Simulation summary

DFT (PBEsol) gives cubic NaAg<sub>3</sub>F<sub>4</sub> (Pm-3m, No. 221) a volume of 14 Å3/atom.
DFT (PBEsol) predicts that hexagonal Mo<sub>3</sub>InSe<sub>3</sub> (P6<sub>3</sub>/m, No. 176) has a volume of 21 Å3/atom.
DFT (r2SCAN) predicts that monoclinic In<sub>5</sub>AlAs<sub>2</sub>Sb<sub>4</sub> (Pm, No. 6) has a volume of 32 Å3/atom.
PET-OMat-S (machine-learned potential) predicts that RuPtGeSi (P21) has a volume of 14 Å3/atom.
MACE-MPA-0 (machine-learned potential) predicts that wurtzite MgO has a volume of 12 Å3/atom. In experiments on MgO (Fm-3m), the volume is 9.34 Å³/atom (300 K, diffraction).
DFT (PBE) gives paraelectric LiNbO<sub>3</sub> (R-3c, No. 167) a volume of 11 Å3/atom. Measurements on it find a volume of 10.29 Å³/atom (diffraction).
DFT (PBE) predicts that tetragonal HfWSn<sub>2</sub>Si<sub>4</sub>O<sub>16</sub> (P-4m2, No. 115) has a volume of 11 Å3/atom.
PW91 gives cubic BaTiO3 (Pm-3m) a volume of 13 Å3/atom. In experiments on it, the volume is 13.14 Å³/atom (298 K, diffraction).
PBE+D3(BJ) predicts that tolbachite (CuCl2) (C2/m) has a volume of 22 Å3/atom. Experimentally, CuCl2 (C2/m) has a volume of 21.92 Å³/atom (diffraction).
DFT (PBEsol) gives tetragonal CdAg<sub>5</sub>In<sub>2</sub> (I4/mmm, No. 139) a volume of 18 Å3/atom.
revTPSS gives cubic ordered NaTa<sub>0.5</sub>Nb<sub>0.5</sub>O<sub>3</sub> (Fm-3m, No. 225) a volume of 12 Å3/atom.
DFT (r2SCAN) gives orthorhombic Ta<sub>3</sub>CN<sub>2</sub> (Amm2, No. 38) a volume of 12 Å3/atom.
DFT (PBE) predicts that orthorhombic ordered Hf<sub>0.5</sub>Zr<sub>0.5</sub>O<sub>2</sub> (Pban, No. 50) has a volume of 11 Å3/atom.
DFT-LDA gives AlGa2Nb3N8 (Pm) a volume of 14 Å3/atom.
PET-OMat-S (machine-learned potential) gives CoPdNi (P3m1) a volume of 13 Å3/atom.
DFT (PBEsol) predicts that monoclinic ordered Al<sub>0.75</sub>In<sub>0.25</sub>N (Cm, No. 8) has a volume of 12 Å3/atom.
PBE+D3(BJ) predicts that PdTa2S4Se2 (C2/m) has a volume of 20 Å3/atom.
DFT (PBEsol) predicts that tetragonal La<sub>2</sub>Pt<sub>2</sub>BiSb (P-4m2, No. 115) has a volume of 26 Å3/atom.
DFT (PBE) predicts that orthorhombic ordered Mg<sub>0.25</sub>Cd<sub>0.5</sub>Zn<sub>0.25</sub>Te (Amm2, No. 38) has a volume of 34 Å3/atom.
DFT-LDA predicts that LaYGeI2 (P2/m) has a volume of 33 Å3/atom.
MACE-MPA-0 (machine-learned potential) predicts that Zn2LaCAs (P4mm) has a volume of 19 Å3/atom.
DFT (PBEsol) predicts that trigonal Lu<sub>2</sub>O<sub>3</sub> (P-3m1, No. 164) has a volume of 12 Å3/atom. When Lu2O3 (I213) is measured, the volume is 13.94 Å³/atom (diffraction).
DFT (PBE) predicts that cubic Ni<sub>2</sub>AuSn (Fm-3m, No. 225) has a volume of 15 Å3/atom.
PET-MAD-S 1.6 (machine-learned potential) gives NbV5Sn2 (P-4m2) a volume of 16 Å3/atom.